formula & space group & case & theory & remark & result & measured \\
\hline
Ti₃MoAl₂ & #139 & - & r2SCAN & - & shear modulus G 66 GPa; Young's modulus 172 GPa & - \\
KMn₄Sb₂As & #123 & - & r2SCAN & - & maximum on-site magnetic moment 4.08 Bohr magnetons; magnetization 0.00 T; ferromagnetic stabilization energy relative to the lowest competing magnetic order -316 meV per magnetic atom & - \\
Cs₆AuSbTe & #174 & - & HSE06 & - & computed minimum direct band gap 0.45 eV & - \\
thiogallate-type cadmium thioaluminate & - & - & r2SCAN+rVV10 & - & phonon frequency with the largest IR intensity 427 cm^-1; integrated intensity of the strongest infrared band 905 km/mol per formula unit; total integrated infrared absorption intensity per unit volume 18.53 km/mol per Å³; highest zone-centre vibrational wavenumber excluding the longitudinal-optical (LO) shift 453 cm^-1 & highest zone-centre phonon = 446.9 cm⁻¹ (single crystal, Raman scattering at room temperature) \\
NpAsS & P21/m & - & r2SCAN & the magnetic order is undecided & maximum on-site magnetic moment 3.63 Bohr magnetons; magnetization 0.70 T; unsigned degree of spin polarisation at EF 53 %; ferromagnetic stabilization energy relative to the lowest competing magnetic order 3 meV per magnetic atom & - \\
Sr₃MnN₃H & #176 & - & r2SCAN & the magnetic order is undecided & maximum on-site magnetic moment 0.89 Bohr magnetons; magnetization 0.09 T; unsigned degree of spin polarisation at EF 100 %; ferromagnetic stabilization energy relative to the lowest competing magnetic order 3 meV per magnetic atom & - \\
Rb₃Ag₃Sb₂ & #166 & - & r2SCAN & - & formation energy per atom -0.4 eV/atom & - \\
Mn₂CuGa & #129 & compare: mixture & RPBE & - & RPBE equilibrium volume 13.33 Å3/atom; formation energy computed using the RPBE functional -0.086 eV/atom; highest RPBE on-site magnetic moment 3.30 Bohr magnetons & - \\
CaScIr₄B₄ & #22 & - & r2SCAN & - & computed Eg 0.0 eV & - \\
EuIr₄Ge₂ & #65 & - & r2SCAN & - & formation energy per atom -0.4 eV/atom & - \\
CrNpO₆ & #84 & - & r2SCAN+U & - & crystal density 4.59 g/cm^3; energy relative to competing phases -17 meV atom⁻¹ & - \\
Rh₂CuSi & #225 & compare: mixture & PBEsol & - & band gap calculated with the PBEsol functional 0.00 eV & - \\
P₈S₁₉ & #146 & - & r2SCAN+D4 & - & formation energy per atom 0.0 eV/atom & - \\
LiV₂O₅ & #8 & - & r2SCAN+U & - & formation energy per atom -2.4 eV/atom & - \\
BeAl₂C₂ & #62 & compare: mixture & LDA & - & volume in the local-density approximation 9.76 Å3/atom; E_f (LDA) -0.155 eV/atom & - \\
PbCdO₃ & #62 & - & r2SCAN & - & formation energy per atom -1.1 eV/atom & - \\
LiCaYF₆ & #147 & - & r2SCAN & - & cell volume per atom 11 Å3/atom & - \\
MoOsB₄ & #187 & - & PBE & - & computed Eg 0.0 eV & - \\
LaPtH₆ & #166 & - & r2SCAN & - & total magnetic moment per atom 0.0 Bohr magnetons per atom & - \\
Th₃C & #71 & - & r2SCAN & - & total magnetic moment per atom 0.0 Bohr magnetons per atom & - \\
Heusler ScCo₂Ga & - & - & r2SCAN & - & maximum on-site magnetic moment 1.01 Bohr magnetons; magnetization 0.00 T; unsigned degree of spin polarisation at EF 0.0 %; ferromagnetic stabilization energy relative to the lowest competing magnetic order -23 meV per magnetic atom & saturation moment per atom = 0.125 μB (at 4.2 or 5 K) \\
cesium bismuthide (Cs₃Bi) & #225 & - & r2SCAN with spin-orbit coupling & - & E_inv (r2SCAN, negative for inverted bands) 1.02 eV & - \\
LaNi₅Ga₃ & #63 & - & r2SCAN & - & cell volume per atom 15 Å3/atom & - \\
Heusler Rh2MnGe & Fm-3m & - & r2SCAN & - & crystal density 10.07 g/cm^3; cohesion energy 5.08 eV/atom; total density of states (TDOS) at EF 0.277 per eV per atom & - \\